| Formula | Symmetry | System | Functional | Remark | Result | expt. |
|---|---|---|---|---|---|---|
| Ta$_{7}$Fe intermetallic | No. 229 | - | EAM (force field) | - | bulk modulus 182 GPa | - |
| Ba1 Se1 Sr3 Te3 | No. 38 | (010) plane strained biaxially by -2% | DFT-PBEsol | - | volume 34.7 Å³ per atom | - |
| Ge1 Pb1 Sn2 | No. 187 | - | DFT (r2SCAN) | - | volume 33.5 Å³ per atom | - |
| FrCrSe$_{2}$ (francium chromium selenide) | No. 166 | - | PBEsol+SOC | - | largest spin moment on one atom 3.061 μB; largest orbital moment on one atom, in size 0.004 μB | - |
| BaSc2Al2O7 | P63/m | at 4.5 GPa | r2SCAN+rVV10 | - | volume 13.0 Å³ per atom | - |
| CrVF$_{6}$ (chromium vanadium fluoride) | No. 148 | - | mBJ | - | net moment 0.62 μB per atom | - |
| Mo1 Se2 Te10 Ti4 W1 | No. 8 | [010] axis strained uniaxially by -2% | r2SCAN+rVV10 | - | volume 25.9 Å³ per atom | - |
| MnRh2SO8 | P2/m | - | PBEsol+DMFT | - | largest lasting moment of a d shell in the paramagnet 2.978 μB; largest instantaneous moment of a d shell 3.151 μB | - |
| TaO | P4/nmm | - | hybrid DFT (HSE06) | doubtful: it includes the strain energy of another functional's geometry | energy of formation -1.70 eV per atom | - |
| InMnVF$_{6}$ (indium manganese vanadium fluoride) | No. 149 | [11$\bar{2}$0] axis strained uniaxially by -1.2% | hybrid DFT (HSE06) | - | theoretical band gap 3.09 eV | - |
| Sr$_{4}$Au$_{3}$Sb (strontium gold antimonide) | No. 139 | - | DFT-PBEsol | - | density of states within about 0.2 eV of the Fermi level 0.545 states/eV per atom; shear modulus (Hill average) 21.74 GPa; Young's modulus (Hill average) 56.00 GPa; elastic constant C11 70.51 GPa; elastic constant C12 31.95 GPa; elastic constant C13 29.61 GPa | - |
| Au | Fm-3m | -1.2% uniaxial strain along [110] | DFT (LDA) | - | volume 16.8 Å³ per atom | unstrained Au (Fm-3m): volume = 16.96 Å³/atom (diffraction) |
| Pb4 S1 Se1 Te2 | No. 5 | - | DFT (r2SCAN) | - | volume 31.9 Å³ per atom | - |
| B4 In1 N5 | No. 44 | - | HSE12s | - | theoretical band gap 3.26 eV | - |
| Cd1 Mg1 Rh8 Si2 Zn4 | No. 139 | - | r2SCAN+D3(BJ)-ATM+SOC | - | energy of formation -0.60 eV per atom | - |
| Ni$_{7}$AuAl$_{4}$ intermetallic | No. 6 | - | r2SCAN+rVV10 | - | energy of formation -0.45 eV per atom | - |